[SCAN] N4Ta3W3 (space group P4mm), +1% uniaxial strain along [110]: density of states N(E) averaged over approximately EF ± 0.2 eV = 0.283 states/eV per atom
[PBE] C1b MnNiSb, +1.2% uniaxial strain along [001]: density of states N(E) averaged over approximately EF ± 0.2 eV = 0.256 states/eV per atom, average vF = 7.825 10⁵ m/s, spin polarization P close to the Fermi level = 93.54 %, max. atomic spin moment ms = 3.691 Bohr magnetons, energy relative to the unstrained structure = 0.799 meV atom⁻¹, tension-positive uniaxial stress = 1.290 GPa [observed: unstrained MnNiSb (F-43m): ordered moment = 3.79 μB (for Mn, 15 K, polarized neutron scattering)]
[PBEsol] MoPt (space group Pmma): density of states N(E) averaged over approximately EF ± 0.2 eV = 0.717 states/eV per atom, average vF = 3.783 10⁵ m/s, free-carrier plasma energy averaged over all directions = 5.113 eV, directionally averaged resistivity–mean free path product = 9.078 10⁻¹⁶ Ω m²
[PBE] AuNi2Sn (space group P-6m2): density of states N(E) averaged over approximately EF ± 0.2 eV = 0.524 states/eV per atom, average vF = 4.646 10⁵ m/s
[optB86b-vdW] C2N3Ti5 (space group I4/mmm), -1% biaxial strain in the (110) plane: density of states N(E) averaged over approximately EF ± 0.2 eV = 0.332 states/eV per atom
[PBE] CLi (space group P63/mmc): density of states N(E) averaged over approximately EF ± 0.2 eV = 0.447 states/eV per atom
[PBE+D3(BJ)] InNbS4 (space group P-6m2), +1% uniaxial strain along [11-20]: density of states N(E) averaged over approximately EF ± 0.2 eV = 0.993 states/eV per atom, energy relative to the unstrained structure = 0.429 meV atom⁻¹, tension-positive uniaxial stress = 0.663 GPa
[PBE] AlCu (space group Pm-3m): density of states N(E) averaged over approximately EF ± 0.2 eV = 0.324 states/eV per atom, average vF = 8.886 10⁵ m/s
[PBEsol] AgAl2Co (space group P4/mmm), -1% biaxial strain in the (001) plane: density of states N(E) averaged over approximately EF ± 0.2 eV = 0.356 states/eV per atom, spin polarization P close to the Fermi level = 9.69 %, max. atomic spin moment ms = 0.467 Bohr magnetons, energy relative to the unstrained structure = 0.846 meV atom⁻¹, average in-plane normal stress (+ tensile, − compressive) = -1.155 GPa
[PBEsol] Ni2RuSi6 (space group P-3m1), +1.6% biaxial strain in the (0001) plane: density of states N(E) averaged over approximately EF ± 0.2 eV = 0.273 states/eV per atom, average in-plane normal stress (+ tensile, − compressive) = 4.484 GPa
[r2SCAN] WPI, sheet, +3% biaxial strain in its plane (remark: doubtful): density of states N(E) averaged over approximately EF ± 0.2 eV = 0.361 states/eV per atom
[PBE+D3(BJ)] NbSe2 (space group P63/mmc): density of states N(E) averaged over approximately EF ± 0.2 eV = 0.859 states/eV per atom, free-carrier plasma energy averaged over all directions = 3.245 eV, in-plane Drude plasma frequency = 3.515 eV, c-axis unscreened plasma energy = 2.623 eV, directionally averaged resistivity–mean free path product = 14.85 10⁻¹⁶ Ω m², basal-plane ρλ = 11.99 10⁻¹⁶ Ω m² [observed: plasma energy = 1.21 eV (along c, conductivity sum rule to 8), plasma energy = 2.71 eV (in the basal plane, from the integrated optical conductivity, on a single crystal)]
[r2SCAN] FeNbSe4, sheet: density of states N(E) averaged over approximately EF ± 0.2 eV = 0.214 states/eV per atom
[MS2] FeVSe2Te2, sheet (remark: doubtful): density of states N(E) averaged over approximately EF ± 0.2 eV = 0.229 states/eV per atom
[r2SCAN] β-brass (CuZn) (space group Pm-3m): density of states N(E) averaged over approximately EF ± 0.2 eV = 0.241 states/eV per atom, average vF = 13.28 10⁵ m/s
[optB88-vdW] HfZrTiTe6 (space group P3m1), +1.5% biaxial strain in the (0001) plane: density of states N(E) averaged over approximately EF ± 0.2 eV = 0.338 states/eV per atom, energy relative to the unstrained structure = 3.789 meV atom⁻¹, average in-plane normal stress (+ tensile, − compressive) = 1.317 GPa
[PBE] N2TiW (space group R-3m): density of states N(E) averaged over approximately EF ± 0.2 eV = 0.533 states/eV per atom, average vF = 6.015 10⁵ m/s
[PBEsol] C2Pb5Si (space group P3m1): density of states N(E) averaged over approximately EF ± 0.2 eV = 0.465 states/eV per atom
[SCAN] N3Nb2Zr (space group P-3m1): density of states N(E) averaged over approximately EF ± 0.2 eV = 0.426 states/eV per atom
[rSCAN] Ga5PSb4 (space group R3m) (remark: doubtful): density of states N(E) averaged over approximately EF ± 0.2 eV = 0.029 states/eV per atom
[LDA] B2 YZn (space group Pm-3m): density of states N(E) averaged over approximately EF ± 0.2 eV = 1.180 states/eV per atom, average vF = 2.741 10⁵ m/s
[PBEsol] CuLi2P (space group Fm-3m): density of states N(E) averaged over approximately EF ± 0.2 eV = 0.288 states/eV per atom, average vF = 5.258 10⁵ m/s
[r2SCAN] rock-salt CNb: density of states N(E) averaged over approximately EF ± 0.2 eV = 0.352 states/eV per atom, average vF = 8.408 10⁵ m/s, VRH shear modulus G = 211.2 GPa, Hill-averaged Young's modulus = 517.1 GPa, single-crystal elastic constant C11 = 676.6 GPa, single-crystal elastic constant C12 = 130.2 GPa [observed: shear modulus = 167 GPa (average shear modulus), Young's modulus = 580 GPa, C11 = 620 GPa (rock salt, single crystal), C12 = 200 GPa (rock salt, single crystal)]
[PBEsol] Mo5W3 (space group Cmm2), +3.6% uniaxial strain along [100]: density of states N(E) averaged over approximately EF ± 0.2 eV = 0.630 states/eV per atom, energy relative to the unstrained structure = 22.47 meV atom⁻¹, tension-positive uniaxial stress = 13.14 GPa